AlGaN2 (P3m1) by r²SCAN => energy of formation -1.13 eV per atom
GaNOZn (Pmc21) by r²SCAN => energy of formation -1.08 eV per atom
InSbTeZn (R3m) by r2SCAN+rVV10 => energy of formation -0.32 eV per atom
wolframite-type gallium tantalate by r²SCAN => energy of formation -2.69 eV per atom
α-iron orthosilicate by r2SCAN+U => energy of formation -2.20 eV per atom [lab value: formation enthalpy -343.7 kcal/mol (298 K)]
FeSiO3 (C2/c) by HSE => energy of formation -2.39 eV per atom [lab value: FeSiO3 (phase not stated): formation enthalpy -273.5 kcal/mol, or -2.372 eV/atom (291 K)]
Ba2Cl2FH (P4/nmm) by r²SCAN => energy of formation -2.75 eV per atom
BaSSe2 (P-421m) by r2SCAN+rVV10 => energy of formation -1.24 eV per atom
Sr3N2 (Ia-3) by r²SCAN => energy of formation -0.66 eV per atom [lab value: Sr3N2 (phase not stated): formation enthalpy -93.5 kcal/mol, or -0.811 eV/atom (298 K)]
Ba3Ir2O9 (R-3c) by r²SCAN => energy of formation -1.91 eV per atom
PtTe (R-3m) by r2SCAN+D4 => energy of formation -0.38 eV per atom
GaOY3 (Cmcm) by r²SCAN => energy of formation -1.58 eV per atom
Sc2SeTe (R3m) by r²SCAN => energy of formation -1.57 eV per atom
Nb3Te4 (P63/m) by r²SCAN => energy of formation -0.56 eV per atom
Al2GeMgN4 (I-42m) by HSE => energy of formation -1.03 eV per atom
Er2OS2 (P21/c) by HSE => energy of formation -2.86 eV per atom
zinc-blende cadmium sulfide (F-43m), non-spin-polarized by r²SCAN => energy of formation -0.81 eV per atom [lab value: CdS (F-43m): formation enthalpy -148 kJ/mol, or -0.765 eV per atom (give or take 0.022, at 298 K, by oxide melt solution calorimetry)]
CrTcOF5·4H2O (P21) by r2SCAN+U+rVV10 => energy of formation -1.70 eV per atom
Mn3S4Se2 (P3m1) by HSE => energy of formation -0.55 eV per atom
cubic zinc sulfide by r2SCANh => energy of formation -1.03 eV per atom [lab value: formation enthalpy -206 kJ/mol (sphalerite, 298 K)]
Cr3O9Sr4 (C2) by r2SCAN+U => energy of formation -2.76 eV per atom
CrGe3La (P63/mmc) by r²SCAN => energy of formation -0.50 eV per atom
Hf3NTa (Pm-3m) by r²SCAN => energy of formation -0.76 eV per atom
CoGaMn2 (Fm-3m) by r²SCAN => energy of formation -0.27 eV per atom